First-principles data

1. Au2SrSi2 [I4/mmm, tetragonal]: PBEsol electron-phonon-coupling-weighted log-average phonon energy 12.6 meV, London magnetic penetration depth of the defect-free crystal 42 nm, intrinsic coherence length ξ_0 2668 nm, λ⟨ω²⟩ 187 meV²
2. ZnMg3O4 [Pm-3m, cubic], carriers: electrons: a model fitted to full electron-phonon transport (PBEsol, on bands fitted to HSE06's) highest direction-averaged electron power factor (PF), modelled by a fit to full matrix elements 5.4 μW/(cm K²)
3. copper scandium oxide [P2/c, monoclinic]: HSE06 calculated direct band gap 2.93 eV [measured: CuScO2 (3-layer polytype, R-3m): optical gap 3.88 eV (powder, UV-vis absorption spectra)]
4. SiH2 [C2/m, monoclinic]: r2SCAN+rVV10 density 1.28 g/cm3, energy relative to competing phases 34 meV per atom, crystal binding energy relative to isolated atoms 3.13 eV/atom
5. CrLaF6 [R-3, rhombohedral]: r2SCAN V/N 11.8 Å3/atom
6. tantalum dioxyfluoride [Cc, monoclinic]: r2SCAN high-frequency dielectric constant 3.96, lowest optical phonon frequency ω_opt(Γ) 60 cm^-1, wavenumber of the highest vibrational mode at the Brillouin zone center with TO–LO splitting 1070 cm^-1, average frequency of the IR-active modes 134 cm^-1
7. BaPdAl [P213]: r2SCAN density 5.40 g/cm3, energy relative to competing phases 2 meV per atom, crystal binding energy relative to isolated atoms 3.89 eV/atom, N(E_F) 0.64 per eV per atom
8. tantalum oxytrifluoride [Imm2, orthorhombic]: r2SCAN+rVV10 V/N 12.6 Å3/atom
9. PbYbLa2 [P4/mmm, tetragonal]: r2SCAN (remark: the magnetic order is undecided) magnetic moment per atom 0.12 μB/atom
10. sodium trithiocarbonate [P-62m, hexagonal]: r2SCAN magnetic moment per atom 0.00 μB/atom
11. K3P5N6F10 [R-3, rhombohedral], gap: G0W0: the Bethe-Salpeter equation (on r2SCAN's bands) BSE-calculated electron–hole binding energy of the lowest-lying spin-singlet exciton 1.371 eV, energy of the first bright exciton relative to the lowest singlet exciton 0.000 meV, energy of the first non-dark singlet exciton relative to the lowest singlet 0.000 meV, total oscillator strength f_tot of the first bright exciton 4.44 per nm³, f_osc (first bright exciton, optimal polarization) 6.7 per nm³, exciton singlet–triplet splitting 232.0 meV
12. AlNbTa6 [I212121, orthorhombic]: r2SCAN energy relative to competing phases -1 meV per atom, N(E_F) 0.96 per eV per atom
13. potassium tetrafluoropalladate(II) [C2/m, monoclinic]: r2SCAN, of the electrons alone, at long wavelengths refractive index (RI) 1.513, birefringence δ 0.099
14. MgCa2N2 [I4/mmm, tetragonal]: r2SCAN enthalpy of formation -0.80 eV/atom
15. HfSeS [P3m1, trigonal], temperature: 600, doping: 21: scattering in proportion to the density of states in r2SCAN with spin-orbit coupling Seebeck coefficient at 600 K and an electron concentration of 10²¹ cm⁻³ with a scattering rate proportional to the density of states -100 μV/K, Seebeck coefficient at 600 K and a hole concentration of 10²¹ cm⁻³ with a scattering rate proportional to the density of states 36 μV/K
16. bromine monochloride [Cmcm, orthorhombic]: HSE06+D3 calculated energy gap 3.08 eV
17. In3I2Br [P-3m1]: DD-r2SCANH with spin-orbit coupling energy by which the lowest direct gap exceeds the band gap with the DD-r2SCANH functional 0.04 eV
18. stishovite (silica) [P42/mnm, tetragonal], element: Si, hole: whole: r2SCAN, with a whole hole energy of the first inflection in the silicon K-edge XANES in the full core-hole (FCH) approximation 1849.4 eV, Si K-edge first-peak energy with a full core hole 1850.0 eV, Si K-edge XANES first-peak cross section (full core hole) 0.723 Mb, photon energy of the most intense Si 1s NEXAFS resonance with a full core hole 1850.0 eV
19. Hf2BCl2 [R-3m, rhombohedral]: r2SCAN+rVV10 enthalpy of formation -1.62 eV/atom
20. Mg5Sb2Te2 [P-3m1]: rev-vdW-DF2 magnetic moment per atom 0.00 μB/atom
21. SrLiBrCl2 [P63/mmc, hexagonal]: r2SCAN V/N 27.7 Å3/atom
22. Bi2AlNa3 [Ibam, orthorhombic]: r2SCAN+rVV10 (remark: without LO-TO splitting) ω_max(Γ) 278 cm^-1
23. YSc2S3 [P63/mmc]: r2SCAN enthalpy of formation -2.14 eV/atom
24. ZnZr2N [Cmcm, orthorhombic]: PBEsol with the coupling to phonons Sommerfeld coefficient 9.14 mJ/(mol K²)